First-principles data

Li2BeGeSe4 [I-4] | GGA-PBEsol | volume 21.3 Å³ per atom
scheelite SrWO4 [I41/a], -0.8% [110] uniaxial strain | GGA-PBEsol | volume 14.4 Å³ per atom
HgBi2 [P-3m1] | HSE | volume 34.4 Å³ per atom
L12 CrCo3 [Pm-3m] | SevenNet-l3i5 (machine-learned potential) | volume 10.6 Å³ per atom
TiSTe [P-3m1], -4.5% isotropic strain within the (0001) plane | rVV10 | volume 21.9 Å³ per atom
K6Au2SeS3 [R3] | PET-OMAD-S (machine-learned potential) | volume 31.6 Å³ per atom
Mg3CdSTe3 [R3m] | rev-vdW-DF2 | volume 31.9 Å³ per atom
Hf2ZrS4Te2 [P3m1] | SCAN+rVV10 | volume 24.9 Å³ per atom
NbMo2C2N [Amm2] | GGA-PBEsol | volume 10.4 Å³ per atom
CdAg [R-3m] | BEEF-vdW | volume 20.4 Å³ per atom; vs expt.: CdAg (Pm-3m): volume 18.46 Å³/atom (diffraction)
SrMg2TeO6 [R-3], at 10 GPa | LDA | volume 11.6 Å³ per atom
Mn3PtAs [P-4m2] | HSE | volume 21.0 Å³ per atom
Sr2CaF6 [Immm] | r²SCAN+D3(BJ)-ATM | volume 15.1 Å³ per atom
TaNO [I41md], -1.5% biaxial strain in the (001) plane | PET-OMAD-S (machine-learned potential) | volume 12.9 Å³ per atom; vs expt.: unstrained TaNO (P21/c): volume 10.66 Å³/atom (diffraction)
LaAgW2O8 [I-4] | HSE | volume 14.3 Å³ per atom
VSe2 [P63mc] | HSE06+D3(BJ) | volume 19.3 Å³ per atom